Calculated properties

When Cs2Cd2PBi [P4mm, no. 99] (lattice fixed to that of Cs2Cd2AsBi) is calculated with HSE06 (remark: doubtful), the theoretical Eg^dir is 0.426 eV. When C13H12N2O2 [P-1, no. 2] (pressure: 3 GPa) is calculated with rVV10, the theoretical Eg^dir is 2.031 eV. When LiAgAl2Se4 [I-4] is calculated with HISS, the theoretical Eg^dir is 3.723 eV, the directional harmonic mean hole mass ⟨1/mh*⟩⁻¹ is 1.323 mₑ, the G_Hill is 20.80 GPa, the isotropic Young's modulus in the Voigt–Reuss–Hill (VRH) scheme is 54.77 GPa, the C11 is 69.40 GPa and the C12 is 36.84 GPa. When BeCd3TeSe3 [R3m, no. 160] is calculated with HSE06, the theoretical Eg^dir is 1.870 eV and the directional harmonic mean hole mass ⟨1/mh*⟩⁻¹ is 0.379 mₑ. When KScTe2 [R-3m, no. 166] is calculated with HSE06, the theoretical Eg^dir is 2.249 eV and the directional harmonic mean hole mass ⟨1/mh*⟩⁻¹ is 0.303 mₑ. When BaCu2O2 [I41/amd, no. 141] ((001) in-plane biaxial strain of +3%) is calculated with optB86b-vdW, the theoretical Eg^dir is 1.196 eV. When ZnSb2SeSCl2 [Cm, no. 8] (lattice fixed to that of HgSb2SeSCl2) is calculated with r2SCANh, the theoretical Eg^dir is 1.433 eV and the median energy of optical excitations is 3.946 eV. We ran vdW-DF on ordered Mg0.125Zn0.875Te [I-42m, no. 121] and found that its theoretical Eg^dir is 1.554 eV. When stannite Cu2HgSnS4 (-4.5% strain applied along the [100] axis) is calculated with HSE06, the theoretical Eg^dir is 0.751 eV. Experiment gives unstrained Cu2HgSnS4 (I-42m) a band gap of 0.9 eV (powder, diffuse reflectance). We ran HSE06 on calcite-type GaBO3 [R-3c, no. 167] (lattice fixed to that of IrBO3) and found that its theoretical Eg^dir is 5.357 eV and its median energy of optical excitations is 12.90 eV. When BaGeBr6 [Fm-3m, no. 225] is calculated with GW (G0W0 from r2SCAN), the theoretical Eg^dir is 3.274 eV. We ran HSE06 on Cu2BiScSe4 [I-42m, no. 121] and found that its theoretical Eg^dir is 1.861 eV and its median energy of optical excitations is 4.461 eV. When ordered FrZn0.5Cd0.5As [P-6m2, no. 187] is calculated with HSE06, the theoretical Eg^dir is 0.156 eV. When Cd5MgSe4Te2 [P3m1, no. 156] (-0.8% strain applied along the [11-20] axis) is calculated with HSE06, the theoretical Eg^dir is 1.025 eV, the strain energy is 0.317 meV per atom and the uniaxial tensile stress (negative in compression) is -0.352 GPa. When ordered Sr0.75Ca0.25Se [Pm-3m, no. 221] (under +2.25% shear between [110] and [001]) is calculated with PBEsol, the theoretical Eg^dir is 1.934 eV. When PbSn2Mg2Te5 [I4mm, no. 107] (+2% strain applied along the [110] axis) is calculated with HSE06, the theoretical Eg^dir is 0.906 eV, the strain energy is 3.737 meV per atom and the uniaxial tensile stress (negative in compression) is 1.897 GPa. We ran GW (G0W0 from HSE06) on ordered In0.5Ga0.5BAs2 [P1, no. 1] ((001) in-plane biaxial strain of -0.75%) and found that its theoretical Eg^dir is 0.907 eV. We ran HSE06 on pyrochlore-type Sc2Si2O7 and found that its theoretical Eg^dir is 5.744 eV. When LaZrSbO6 [P312, no. 149] is calculated with HSE06, the theoretical Eg^dir is 4.987 eV. We ran B3PW91 on InAl3P2Sb2 [Cmm2] and found that its theoretical Eg^dir is 1.498 eV. We ran mBJ on Li2ZnGeS4 [I-42m, no. 121] and found that its theoretical Eg^dir is 3.401 eV. Measurements on Li2ZnGeS4 (β, monoclinic, Pc) find a band gap of 3.49 eV. We ran HSE06 on zircon-type LaVO4 and found that its theoretical Eg^dir is 4.577 eV. We ran HSE12 on ordered Hg0.4Cd0.6Se0.8Te0.2 [Imm2, no. 44] and found that its theoretical Eg^dir is 0.851 eV. We ran HSE06 on CaIrO3-type Al2O3 (pressure: 1.5 GPa) and found that its theoretical Eg^dir is 6.610 eV. When Al2O3 (α (sapphire), R-3c) at ambient pressure is measured, the band gap is 8.8 eV.